DFT results

DFT-r2SCAN predicts that PdCu6Au5 [P4/mmm] has a G of 25 GPa and a Young's modulus of 72 GPa.

DFT-r2SCAN gives S1 Sn1 [P2₁3] a G of 9 GPa and a Young's modulus of 23 GPa. When S1 Sn1 (Pnma) is measured, the shear modulus is 23.1 GPa (at room temperature, from the speeds of sound, on a sintered polycrystal) and the Young's modulus is 39.6 GPa (ultrasonic pulse echo).

r2SCAN+rVV10 predicts that Bi1 La2 Pb1 [R3̄m] has a G of 14 GPa and a Young's modulus of 37 GPa.

r2SCAN+U predicts that K2TiCl4 [Pbam] has a G of 11 GPa and a Young's modulus of 28 GPa.

DFT-r2SCAN predicts that CuIn5S8 [F-43m] has a G of 29 GPa and a Young's modulus of 77 GPa.

DFT-r2SCAN gives K2CdSiO4 [I-4] a G of 19.7 GPa and a Young's modulus of 53.2 GPa.

r2SCAN+rVV10 predicts that K6Li3Al3Sb2As4 [C2/c] has a G of 17 GPa and a Young's modulus of 43 GPa.

DFT-r2SCAN predicts that La1 Ni2 Zn5 [Immm] has a G of 29 GPa and a Young's modulus of 78 GPa.

DFT-r2SCAN gives Pd3 Pt3 Si1 Sn2 [P6̄2m] a G of 50 GPa and a Young's modulus of 136 GPa.

r2SCAN+rVV10 predicts that TlSe-type In₀.₅Ga₀.₅Te has a G of 17 GPa and a Young's modulus of 41 GPa.

r2SCAN+rVV10 predicts that In2 K1 Sc3 Se6 [C2/m] has a G of 30 GPa and a Young's modulus of 73 GPa.

DFT-r2SCAN gives As3 Cu2 Sc1 Ti1 [R3m] a G of 52 GPa and a Young's modulus of 134 GPa.